Calculated properties

monoclinic SnGe2SiO8 (space group P2/m) | rigid-ion Morse (force field) | θ_D from the mean sound velocity 736.5 K
orthorhombic LaSi (lanthanum monosilicide) (space group Cmcm) | HSE | θ_D from the mean sound velocity 339.5 K; vs lab value: LaSi (Pnma): Debye temperature = 317 K (ceramic, calorimetric, heat capacity)
Ti3Mo (space group Fm-3m) | PET-OMat-S (machine-learned potential) | θ_D from the mean sound velocity 84.97 K; vs lab value: Ti0.75Mo0.25 (alloy, bcc (β), Im-3m): Debye temperature = 320 K (calorimetric, low-temperature specific heat)
tetragonal ScV2 (space group I4/mmm) | GGA-PBEsol | θ_D from the mean sound velocity 432.3 K
monoclinic Y4SiPTe2 (space group P2/m) | r²SCAN | θ_D from the mean sound velocity 330.8 K
orthorhombic Ag2ZnSiSe2Te2 (space group Fmm2) | PET-OMAD-S (machine-learned potential) | θ_D from the mean sound velocity 187.9 K
monoclinic RuCuO4 (space group P21/c) | GGA-PBEsol | θ_D from the mean sound velocity 528.1 K
AlNbO4 (space group C2/c) | SevenNet-0 (machine-learned potential) | θ_D from the mean sound velocity 658.4 K
orthorhombic KTlSe3 (space group Cmc21) | GGA-PBEsol | θ_D from the mean sound velocity 141.5 K
Cs2LaBiSe4 (space group P2/m) | r²SCAN | θ_D from the mean sound velocity 187.7 K
Sn2GeSe4 (space group C2/m) | PET-OMAD-S (machine-learned potential) | θ_D from the mean sound velocity 208.5 K
tetragonal PbHg3Se4 (space group I-42m) | GGA-PBEsol | θ_D from the mean sound velocity 84.82 K
monoclinic Ca2Ir2RuAu (space group C2/m) | r²SCAN | θ_D from the mean sound velocity 282.9 K
rhombohedral AgBC4PN3 (space group R3m) | GGA-PBEsol | θ_D from the mean sound velocity 177.2 K
orthorhombic V3SiC (space group Cmcm) | GGA-PBEsol | θ_D from the mean sound velocity 690.9 K
rhombohedral Al4Zr2TiO12 (space group R-3) | rigid-ion Morse (force field) | θ_D from the mean sound velocity 795.1 K